Compound & Symmetry & Method & Result & experiment \\
\hline
cubic Mn6FeGaN2 & Fm-3m & r²SCAN & G 79 GPa; tensile modulus 198 GPa & - \\
monoclinic K2Zn3F8 & C2/m & r²SCAN & magnetization M 0.0 μB per atom & - \\
V4O7 & P-1 & r2SCAN+U & mean atomic volume 10 Å3/atom & volume 9.82 Å³/atom (diffraction) \\
KYBeF6 & P21/m & r²SCAN & bulk modulus K 53 GPa & - \\
Nb3Fe8Al & P3m1 & r²SCAN & E_f -0.1 eV per atom & - \\
K3V3O8 & P-3m1 & r2SCAN+U & E_f -2.5 eV per atom & - \\
cubic perovskite KCaCl3 & - & HSE & calculated minimum direct band gap 6.44 eV & - \\
tetragonal ZnBeGe2N4 & I-4 & r²SCAN & D_calc 5.59 g/cm^3; decomposition energy (negative if stable) 38 meV/atom; cohesive energy of the solid 4.54 eV per atom & - \\